When a (110)-oriented OsAl surface (space group No. 221) is calculated with RPBE, the O adsorption energy (RPBE) is -0.407 eV. We ran r²SCANh on Zn16PSe15 (space group Cm) and found that its net spin moment is 0.00 μ_B/atom. We ran DFT (r2SCAN) on UCo2 (space group No. 227) and found that its ΔEf is -0.08 eV per atom. We ran hybrid DFT (HSE06) on MgNb2O6 (space group Pbcn) and found that its computed E_gap is 5.20 eV. In experiments on it, the optical gap is 4.2 eV (single crystal, 15 K, optical absorption edge). When hexagonal MnNiGa (space group No. 194) is calculated with DFT (r2SCAN), the bulk modulus B0 is 139 GPa. When it is measured, the bulk modulus is 93.7 GPa (hexagonal, low-pressure, 300 K, synchrotron powder XRD in diamond anvil cell). We ran r²SCAN+U on LaY7Ni4F32 (space group No. 8) (remark: the magnetic order is undecided) and found that its net spin moment is 0.00 μ_B/atom. We ran DFT (r2SCAN) on W15MoB16 (space group No. 5) and found that its bulk modulus B0 is 358 GPa. We ran DFT (r2SCAN) on a (10-1)-oriented Li3Cu8 surface (space group No. 2) and found that its work function Φ is 2.99 eV. We ran hybrid DFT (HSE06) on ScNb2O6 (space group No. 14) and found that its computed E_gap is 1.57 eV. We ran G0W0 from r²SCAN on In2WO6 (space group No. 19) (start: r²SCAN) and found that its lowest direct r2SCAN+G0W0 bandgap is 4.44 eV and its lowest direct bandgap relative to the fundamental bandgap (one-shot GW from r2SCAN) is 0.00 eV. We ran r²SCAN+rVV10 on a (10-2)-oriented Te17Se12 surface (space group No. 1) (remark: perhaps lowered by a distortion) and found that its specific surface energy is 0.27 J/m^2. We ran HSE06 with spin-orbit coupling on SrPd2As2 (space group No. 139) and found that its computed E_gap is 0.00 eV. Experimentally, it has a band gap of 0 eV (a metal, no gap). When the point defect Ga_{Ge} in K2NiF4-type calcium orthogermanate is calculated with the study of a defect in DD-RSH-CAM (with r²SCAN's lattice and size correction), the DD-RSH-CAM donor transition level below the conduction band minimum is 5.01 eV, the defect acceptor ionization energy EA − EV from DD-RSH-CAM is 1.83 eV and the distance of the deepest charge transition level from the closer band edge, calculated with DD-RSH-CAM is 1.83 eV. When HfTaB3 (space group No. 63) is calculated with DFT (r2SCAN), the crystal density is 12.51 g/cc, the E_hull (compound itself excluded from the hull) is 18 meV atom⁻¹, the cohesive energy of the solid is 7.56 eV per atom and the Fermi-level density of states is 0.14 per eV per atom. We ran r²SCAN+rVV10 on cubic arsenic trioxide and found that its computed E_gap is 4.52 eV. When it is measured, the band gap is 4.0 eV (senarmontite type). We ran hybrid DFT (HSE06) on RbNd2AgS4 (space group No. 63) (remark: 4f levels left out) and found that its computed smallest direct band-gap energy Eg,dir is 2.27 eV and its computed band gap with SOC is 2.12 eV. When Sr4Pd5Zn3 (space group No. 187) is calculated with revTPSS, the computed E_gap is 0.00 eV. We ran r²SCAN, against HSE06's band edges on the point defect Pt_{Ga} in CuGaSeS (space group No. 24) and found that its donor ionization energy ΔED from the conduction band edge is 1.10 eV, its acceptor transition level relative to the valence band maximum is 1.11 eV and its distance of the deepest charge transition level from the closer band edge is 0.64 eV. We ran DFT (r2SCAN) on a (021)-oriented Sc3BO6 surface (space group No. 62) and found that its specific surface energy is 1.37 J/m^2. When a (001)-oriented BaNi2Ge2 surface (space group No. 139) is calculated with BEEF-vdW, on RPBE's structures, the BEEF-vdW hydrogen adsorption energy E_ads is 0.14 eV, the BEEF-vdW sulfur adsorption energy E_ads is -1.80 eV and the E_ads(H) − E_ads(S) (BEEF-vdW) is 1.94 eV. When AgBi2Te4 (space group R-3m) is calculated with r²SCAN+rVV10, the crystal density is 7.89 g/cc, the E_hull (compound itself excluded from the hull) is 39 meV atom⁻¹, the cohesive energy of the solid is 2.78 eV per atom and the Fermi-level density of states is 0.71 per eV per atom. When a (0001)-oriented Zr2CO surface (space group No. 166) is calculated with DFT (r2SCAN), the work function Φ is 4.20 eV. When β-NaFeO2-type zinc germanium nitride is calculated with the study of doping limits (r²SCAN+rVV10, against HSE06's band edges), the depth of the n-type pinning level below the bottom of the conduction band is 0.00 eV, the lowest Fermi level attainable by p-type doping, referenced to the VBM is 1.25 eV and the larger of the doping-limit offsets EC − E_lim(n) and E_lim(p) − EV is 1.25 eV. When RbYZnTe3 (space group No. 63) is calculated with hybrid DFT (HSE06), the computed smallest direct band-gap energy Eg,dir is 2.17 eV, the computed band gap with SOC is 1.91 eV, the crystal density is 4.86 g/cc and the E_hull (compound itself excluded from the hull) is -1 meV atom⁻¹. We ran DFT (r2SCAN) on La2Rh4Sb3 (space group No. 64) and found that its mean atomic volume is 20.6 Å^3/atom. When a (11-2)-oriented Hf2NiGa3 surface (space group No. 8) is calculated with the study of adsorption in HSE06+D4 (starting from r²SCAN's structures), the E_ads(H) from HSE06+D4 is -0.98 eV. We ran DFT (r2SCAN) on a (101)-oriented CuBe2GaS4 surface (space group No. 121) and found that its specific surface energy is 0.71 J/m^2. When magnesium hafnate (space group No. 161) is calculated with an optimally tuned hybrid (PBE-based), the tuned short-range exact-exchange admixture is 29.6 % and the ⟨r²⟩ − ⟨r⟩² of the Wannier function used for tuning is 0.99 Å². When HfZr2Rh3 (space group Cmcm) is calculated with r²SCAN+rVV10, the bulk modulus B0 is 178 GPa. We ran DFT (LDA) on Nb3AlC2 (space group No. 194) and found that its bulk modulus B0 is 223 GPa. When Sc7SbS5 (space group Cmcm) is calculated with DFT (r2SCAN), the mean atomic volume is 19.1 Å^3/atom. When In2HfF6 (space group No. 164) is calculated with DFT (r2SCAN), the computed E_gap is 1.29 eV.